Computed values

Te₁₁Se (C2), (001) plane strained biaxially by +2% | DFT-PBEsol | calculated band-gap energy 0.00 eV
ordered CdZr₀.₅Hf₀.₅O₃ (P4/mmm) | MACE-MPA-0 (machine-learned potential) | average volume per atom 14.0 Å^3/atom
NbCrN₂ (P4/mmm) | MACE-MPA-0 (machine-learned potential) | Hill shear modulus 56.04 GPa | Hill-averaged Young's modulus 155.3 GPa | elastic modulus C11 306.5 GPa | elastic modulus C12 263.3 GPa | elastic modulus C13 113.5 GPa | elastic modulus C33 452.8 GPa
VMoSSe₃ (P3m1) | r2SCAN+rVV10 | calculated band-gap energy 0.00 eV
YScInN₃ (I4mm), (110) plane strained biaxially by +4.5% | DFT-PBE | conduction-band effective mass 0.14 mₑ
WSSe (R3m) | DFT (LDA) | calculated band-gap energy 0.77 eV; vs experimental value: WSSe (R3m): optical gap 1.84 eV (film, 1 layer, photoluminescence band centre)
BiSbSe₃ (R3m), (0001) plane strained biaxially by +1% | PBE+D3(BJ) | average volume per atom 27.5 Å^3/atom
TiWN₂ (P3m1) | DFT-PBE (remark: doubtful: it includes the strain energy of another functional's geometry) | formation energy from the elements -0.94 eV per atom
ordered Mo₀.₅W₀.₅AlN₂ (P3m1), uniaxially strained by -1.5% along [0001] | DFT-PBEsol | average volume per atom 11.0 Å^3/atom
ordered Zr₀.₅Ti₀.₅O₂ (Pc), -3.6% (010) biaxial strain, out-of-plane dimension fixed | DFT (LDA) (remark: doubtful) | conduction-band effective mass 1.90 mₑ
CsCl-type nitinol | PW91 | average volume per atom 13.6 Å^3/atom; vs experimental value: TiNi (P21/m): volume 13.64 Å³/atom (diffraction)
platinum silicide (Fm3̄m), at 12 gigapascals | DFT-PBE | DOS within ~0.2 eV of EF 0.399 states/eV per atom | ⟨vF⟩ 9.811 10⁵ m/s | enthalpy relative to the Pnma phase 387.6 meV/atom